DFT results

Q: What does GGA-PBEsol give for LuTi2Mn3 (P4/mmm) (remark: without LO-TO splitting)?
A: The highest-frequency Γ mode without LO–TO splitting is 247 1/cm.

Q: What does HSE give for Ga3NSb2 (I-4m2) (remark: without LO-TO splitting)?
A: The highest-frequency Γ mode without LO–TO splitting is 382 1/cm.

Q: What does LDA give for MgTl2Te4 (R-3m) (remark: without LO-TO splitting)?
A: The highest-frequency Γ mode without LO–TO splitting is 233 1/cm.

Task: estimate the GGA-PBEsol result for Tl2HgSiSe4 (I-42m) (+3% biaxial strain in the (100) plane, other dimensions held) (remark: without LO-TO splitting).
Answer: highest-frequency Γ mode without LO–TO splitting 383 1/cm

Q: What does GGA-PBEsol give for AgYGaSn (Pmmm) (remark: without LO-TO splitting)?
A: The highest-frequency Γ mode without LO–TO splitting is 198 1/cm.

Task: estimate the HSE result for BaPO3 (R3m) (remark: without LO-TO splitting).
Answer: highest-frequency Γ mode without LO–TO splitting 1296 1/cm

Task: estimate the GFN1-xTB (tight binding) result for Si4Ge3Sn (Cm) (-3% biaxial strain in the (001) plane) (remark: without LO-TO splitting).
Answer: highest-frequency Γ mode without LO–TO splitting 494 1/cm

Q: What does GGA-PBEsol give for In2GaAl2As5 (R3m) (remark: without LO-TO splitting)?
A: The highest-frequency Γ mode without LO–TO splitting is 363 1/cm.

Task: estimate the r²SCAN result for Fr2CuAgO4 (Amm2) (+3% [100] uniaxial strain, lateral dimensions fixed) (remark: without LO-TO splitting).
Answer: highest-frequency Γ mode without LO–TO splitting 614 1/cm

Task: estimate the HSE result for vanadium diantimonide (VSb2) (I4/mcm) (lattice parameters set to FeSb2 values) (remark: without LO-TO splitting).
Answer: highest-frequency Γ mode without LO–TO splitting 214 1/cm

Task: estimate the HSE result for Pt9CdIn2 (P-3m1) (remark: without LO-TO splitting).
Answer: highest-frequency Γ mode without LO–TO splitting 187 1/cm

Task: estimate the SevenNet-0 (machine-learned potential) result for Rh5Ni (P4/mmm) (remark: without LO-TO splitting).
Answer: highest-frequency Γ mode without LO–TO splitting 227 1/cm

Task: estimate the r²SCAN result for InAl7N5AsP2 (Pm) (+2% uniaxial strain along [010], other dimensions held) (remark: without LO-TO splitting).
Answer: highest-frequency Γ mode without LO–TO splitting 715 1/cm

Task: estimate the GGA-PBEsol result for gamma-trisilicon tetranitride (+3% (111) biaxial strain) (remark: without LO-TO splitting).
Answer: highest-frequency Γ mode without LO–TO splitting 893 1/cm
Experimentally, unstrained Si3N4 (P63/m) has a highest zone-centre phonon of 1047 cm⁻¹ (Raman).

Q: What does HSE give for Sc2RuNi (P4/mmm) (under an applied pressure of 20 GPa) (remark: without LO-TO splitting)?
A: The highest-frequency Γ mode without LO–TO splitting is 375 1/cm.

Q: What does rev-vdW-DF2 give for beta-MoB (Cmcm) (+3.6% biaxial strain in the (100) plane) (remark: without LO-TO splitting)?
A: The highest-frequency Γ mode without LO–TO splitting is 584 1/cm.

Task: estimate the GGA-PBEsol result for SrNiGeN (P4/nmm) (remark: without LO-TO splitting).
Answer: highest-frequency Γ mode without LO–TO splitting 741 1/cm

Task: estimate the GGA-PBEsol result for Hf4RhIn (P4/mmm) (remark: without LO-TO splitting).
Answer: highest-frequency Γ mode without LO–TO splitting 168 1/cm

Task: estimate the r²SCAN result for HgGaAsS (R3m) (remark: without LO-TO splitting).
Answer: highest-frequency Γ mode without LO–TO splitting 323 1/cm

Task: estimate the GGA-PBEsol result for SiSe2 (C2221) (remark: without LO-TO splitting).
Answer: highest-frequency Γ mode without LO–TO splitting 450 1/cm
Experiment gives SiSe2 (bulk chain structure of edge-sharing tetrahedra, Ibam) a highest zone-centre phonon of 515 cm⁻¹ (Raman).

Task: estimate the PET-OMat-S (machine-learned potential) result for PbZn3Se2Te2 (R3m) (remark: without LO-TO splitting).
Answer: highest-frequency Γ mode without LO–TO splitting 188 1/cm

Q: What does GGA-PBEsol give for Zn3CdO2S2 (C2) (+3% equibiaxial strain in (001), other strain components zero) (remark: without LO-TO splitting)?
A: The highest-frequency Γ mode without LO–TO splitting is 414 1/cm.

Q: What does r²SCAN give for Mg2Hg2SSeTe2 (Cmm2) (remark: without LO-TO splitting)?
A: The highest-frequency Γ mode without LO–TO splitting is 324 1/cm.

Q: What does r²SCAN give for LiAgGa2S4 (I-42m) (remark: without LO-TO splitting)?
A: The highest-frequency Γ mode without LO–TO splitting is 394 1/cm.